Simulation summary

BaSr3CaTe5 [Cm]
functional: DFT-HSE06
calculated E_gap: 2.25 eV

Ba2SiO4 (dibarium silicate) [Fddd]
functional: DFT-HSE06
calculated E_gap: 5.60 eV

Ba3Lu4O9 [R32], +1% isotropic strain within the (0001) plane
functional: DFT-r2SCAN
calculated E_gap: 3.55 eV
measured: unstrained Ba3Lu4O9 (R3): band gap = 5.64 eV (powder, diffuse reflectance)

NaScAg2Cl6 [R3], biaxially strained by +1.5% in the (0001) plane, cell otherwise fixed
functional: DD-RSH-CAM
calculated E_gap: 6.31 eV

Ba2TiMnSe6 [P-3m1], +2.25% biaxial strain in the (0001) plane, other dimensions held
functional: DFT-HSE06
remark: not the ground state
calculated E_gap: 0.00 eV

CdZnS2 [P3m1], +2% isotropic strain within the (0001) plane
functional: DFT-PBEsol
calculated E_gap: 1.31 eV

MgHg4SeTe4 [Imm2], under an applied pressure of 2 GPa
functional: DFT-r2SCAN
remark: doubtful: the gap is so narrow that the bands may be crossed or inverted
calculated E_gap: 0.05 eV

Na2ZnSiS4 [I-4], with the lattice vectors of Na2ZnSiSe4
functional: DFT-HSE06
calculated E_gap: 3.74 eV